DFT results

ReSeS in P-1 was studied in r²SCAN+rVV10, where its volume equals 19.7 Å³/atom.

Experiment gives ZnSe (P63mc) a volume of 22.39 Å³/atom (diffraction). Within r²SCAN+rVV10, wurtzite ZnSe in P63mc is found to have a volume of 22.4 Å³/atom.

Within r²SCAN+rVV10, In$_2$HgSe$_3$S in #166 (ISPIN = 1) is found to have a volume of 25.6 Å³/atom.

ThBi$_4$O$_{12}$ in #162 was studied in r²SCAN+rVV10, where its volume equals 15.4 Å³/atom.

BiPbBaSbO$_6$ in #31 was studied in r²SCAN, where its volume equals 16.0 Å³/atom.

Within r²SCAN, Sc$_4$GeTe$_3$ in #65 is found to have a volume of 24.5 Å³/atom.

Zn$_4$Be$_2$Au$_3$Cu$_6$ in #71 was studied in r²SCAN, where its volume equals 12.8 Å³/atom.

AlKSi in #194 was studied in r²SCAN, where its volume equals 28.3 Å³/atom.

Zn3Sn3Sb6O16 in Pccm was studied in r²SCAN, where its volume equals 15.8 Å³/atom.

GeSbS3 in R-3 was studied in r²SCAN+rVV10, where its volume equals 25.6 Å³/atom.

Within r²SCAN+rVV10, TiIn$_4$Se$_2$S$_6$ in #160 is found to have a volume of 23.6 Å³/atom.

BeZnS$_2$ in #26 was studied in r²SCAN, where its volume equals 16.9 Å³/atom.